Computed values

Within HISS, CuZnP₂O₇ in P1, triclinic is found to have an orientationally averaged effective hole mass (harmonic average) of 1.232 m_e and a largest local magnetic moment (spin contribution) of 0.837 μ_B. GaAuNi₂ in P4/mmm, tetragonal (-1.2% biaxial strain parallel to (001)) was studied in HSE12s, where its minimum optical phonon frequency ω_min at the Γ point (imaginary modes negative) equals 89.29 cm⁻¹. Within r²SCAN0, stannite-type CdCu₂GeTe₄ (pressurized to 2 GPa) (remark: doubtful) is found to have a calculated bandgap energy of 1.50 eV. Within hybrid DFT (HSE06), V2Ni2PtPd in Pmm2 (-1.5% biaxial strain in the (100) plane) (remark: without LO-TO splitting) is found to have a highest phonon wavenumber at q = 0 (without LO–TO splitting) of 295 cm⁻¹. zinc oxide (+1% uniaxial strain parallel to [112̄0]) was studied in DFT (r2SCAN), where its calculated direct gap Eg,dir equals 1.224 eV. When unstrained ZnO (P63mc) is measured, the band gap is 3.37 eV (300 K). Within DFT (PBEsol), ordered Hg₀.₈Zn₀.₂Se₀.₈Te₀.₂ in Imm2, orthorhombic is found to have a minimum optical phonon frequency ω_min at the Γ point (imaginary modes negative) of 18.50 cm⁻¹. GaTa₂C MAX phase (+1.2% uniaxial strain parallel to [11̄00]) was studied in MACE-MPA-0 (machine-learned potential) (remark: without LO-TO splitting), where its highest phonon wavenumber at q = 0 (without LO–TO splitting) equals 551 cm⁻¹. Within HSE06+D3(BJ), BiSb₃Se₆ in Pm, monoclinic is found to have an enthalpy of formation of -0.30 eV per atom. Mg2CoPtCu4 in I4/mmm was studied in MS-B86bl (remark: not the ground state), where its N(E) within ~0.2 eV of EF equals 0.333 states/eV per atom, its spin polarisation in the vicinity of the Fermi level equals -19.66 % and its largest local magnetic moment (spin contribution) equals 1.703 μ_B. AlTi₄O₂S in P6̄m2, hexagonal was studied in HSE12s (remark: without LO-TO splitting), where its highest phonon wavenumber at q = 0 (without LO–TO splitting) equals 487 cm⁻¹. MoScC₂ in P6₃/mmc, hexagonal was studied in DFT (PBEsol) (remark: doubtful), where its phonon resistivity ρph perpendicular to c at T = 300 K equals 82.03 micro-ohm cm, its phonon-limited resistivity along the c axis at 300 K equals 177.1 micro-ohm cm, its λep equals 2.451 and its electron mean free path λ (300 K) equals 1.293 nm. Within HISS+SOC, ordered Mg₀.₅Zn₀.₅TlF₃ in Fm3̄m, cubic is found to have a me* of 0.46 m_e. Ti₄N₃O in Cmmm, orthorhombic (lattice parameters set to Zr₄N₃O values) was studied in DFT (PBEsol), where its calculated bandgap energy equals 0.00 eV. Within PET-OMat-S (machine-learned potential), In₃AuBa₂ in Cm, monoclinic (pressurized to 8 GPa) is found to have a minimum optical phonon frequency ω_min at the Γ point (imaginary modes negative) of 56.15 cm⁻¹. chalcopyrite AgAlSe2 in I-42d was studied in GW (G₀W₀@HSE06), where its calculated bandgap energy equals 2.71 eV. In the lab, AgAlSe2 (I-42d) shows a band gap of 2.55 eV. ordered SnTe₀.₇₅S₀.₅Se₀.₇₅ in Cm, monoclinic was studied in r²SCAN+D3(BJ), where its enthalpy of formation equals -0.33 eV per atom. Within MACE-MPA-0 (machine-learned potential), Bi₂CdCaS₄Br₂ in C2/m, monoclinic is found to have an enthalpy of formation of -0.97 eV per atom. HfTiAg in P4/nmm was studied in WC, where its N(E) within ~0.2 eV of EF equals 0.710 states/eV per atom. Within ωB97X, Ba₂RbSbO in P4/mmm, tetragonal is found to have a cell volume per atom of 33.0 Å3/atom. ordered YHf₀.₇₅Zr₀.₂₅Bi in C2/m, monoclinic was studied in DFT (PBEsol), where its cell volume per atom equals 25.4 Å3/atom. Within mBEEF, Al₄Co₃Rh in P4/mmm, tetragonal is found to have a calculated bandgap energy of 0.00 eV. Within GAM, W₃HfB₄ in Pmm2, orthorhombic is found to have a calculated bandgap energy of 0.00 eV. MoVSSe₃ in P3m1, trigonal was studied in r²SCAN+D3(BJ)+SOC, where its largest local magnetic moment (spin contribution) equals 1.084 μ_B and its largest absolute orbital contribution to an atom's magnetic moment equals 0.007 μ_B. Al₃Ir₂Mn in P4/mmm, tetragonal was studied in DFT (PBEsol), where its cell volume per atom equals 13.0 Å3/atom.